Task: estimate the r²SCAN result for Mn6Ga29 (space group P-1).
Answer: volume 16.6 Å³ per atom

Task: estimate the r²SCAN result for PrIn2Sn (space group P4/mmm).
Answer: volume 26.6 Å³ per atom

Q: What does r²SCAN give for WFeB (space group Pnma)?
A: The volume is 10.4 Å³ per atom.

As measured, Th2Hg (I4/mcm) has a volume of 29.13 Å³/atom (diffraction).
Q: What does r²SCAN give for Th2Hg (space group I4/mcm)?
A: The volume is 29.6 Å³ per atom.

Q: What does r²SCAN give for Nd4GeSe3 (space group I4/mmm)?
A: The volume is 27.1 Å³ per atom.

Task: estimate the r2SCAN+U result for PbNi2F6 (space group P-31m).
Answer: volume 14.2 Å³ per atom

Q: What does r²SCAN give for YCo3Ni2 (space group P6/mmm)?
A: The volume is 13.6 Å³ per atom.

Q: What does r²SCAN give for Hf3Zr2Ge3 (space group Cmcm)?
A: The volume is 19.3 Å³ per atom.

Q: What does r²SCAN give for Pd5S8 (space group F-43m)?
A: The volume is 19.2 Å³ per atom.

Task: estimate the r²SCAN result for HfRh6SiP3 (space group P-6).
Answer: volume 14.1 Å³ per atom

Q: What does HSE06 give for Ag7CuCr8Hf8S32 (space group Fmm2)?
A: The volume is 20.4 Å³ per atom.

Task: estimate the r²SCAN result for Nb3Rh7 (space group C2/m).
Answer: volume 14.8 Å³ per atom